formula & symmetry & case & theory & remark & V/N [Å3/atom] & observed \\
\hline
MnFe & No. 65 & - & MEAM (force field) & - & 12 & - \\
FeBi2PbO6 & R3 & R3 order with 100% unlike pairs & PET-OMat-S (machine-learned potential) & - & 15 & - \\
MgZnBiSbN$_{4}$ & No. 7 & - & PBEsol & - & 15 & - \\
RuFe$_{2}$ZnC & No. 123 & - & PBEsol & - & 11 & - \\
Mn$_{3}$Sn & No. 223 & - & r2SCAN+rVV10 & not the ground state & 17 & Mn3Sn (P63/mmc): volume = 15.77 Å³/atom (diffraction) \\
SiC & Pnnm & - & HSE06 & - & 11 & SiC (24-layer polytype, R3m): volume = 10.37 Å³/atom (diffraction) \\
SrTiH$_{4}$ & No. 166 & under an applied pressure of 4 GPa & r2SCAN+SOC & - & 10 & - \\
Cd$_{6}$Cu & No. 148 & - & vdW-DF3-opt1 & - & 20 & - \\
Ni$_{5}$AgCu$_{4}$Sb$_{2}$ & No. 8 & - & r2SCAN & - & 13 & - \\
LaErLi$_{2}$Si$_{2}$ & No. 164 & - & PET-OMat-S (machine-learned potential) & - & 21 & - \\
La3Mg4Lu & P4/mmm & - & MACE-MPA-0 (machine-learned potential) & - & 30 & - \\
ZrTa$_{2}$C$_{3}$ & No. 139 & -1.2% uniaxial strain parallel to [100] & SevenNet-0 (machine-learned potential) & - & 12 & - \\
TiNb3W3Al & R3 & - & MACE-MPA-0 (machine-learned potential) & - & 17 & - \\
Al$_{5}$N$_{2}$PAs$_{2}$ & No. 160 & R3m-ordered, unlike-pair fraction 40% & PBEsol & - & 17 & - \\
Na$_{4}$UO$_{5}$ & No. 87 & - & SevenNet-0+D3(BJ) (machine-learned potential) & - & 13 & - \\
D03-ordered Fe$_{3}$Al & - & (111) biaxial strain, ε = -1% & PET-OMat-S (machine-learned potential) & - & 12 & - \\
RhNiAl$_{2}$ & No. 51 & - & r2SCAN & - & 13 & - \\
VCo$_{2}$Pt & No. 123 & - & AM05 & - & 12 & - \\
TiW$_{2}$Se$_{4}$Te$_{2}$ & No. 156 & - & r2SCAN+rVV10 & - & 23 & - \\
TaVO$_{5}$ & No. 26 & - & PBEsol & - & 15 & TaVO5 (Pnma): volume = 16.19 Å³/atom (diffraction) \\
C$_{10}$H$_{8}$Cl$_{2}$F$_{2}$N$_{2}$Pt & No. 2 & - & r2SCAN+D3(BJ) & - & 12 & volume = 11.95 Å³/atom (150 K, diffraction) \\
Ba$_{2}$AlNbO$_{6}$ & No. 225 & - & SevenNet-0+D3(BJ) (machine-learned potential) & - & 13 & - \\
LaIrSiP & No. 129 & - & PBEsol & - & 19 & - \\
Ba$_{4}$ZnO$_{5}$ & No. 79 & - & MACE-MPA-0 (machine-learned potential) & - & 20 & - \\